Simulation summary

PBE run on cubic LaFeO3 (Pm-3m), at 2 GPa finished: density of states N(E) averaged over approximately E_F ± 0.2 eV = 0.493 states/eV per atom, spin polarization P close to the Fermi level = -59.51 %, largest on-site spin moment = 2.586 μ_B; vs lab value: LaFeO3 (orthorhombic perovskite, Pnma) at ambient pressure: ordered moment 4.6 μB (for Fe)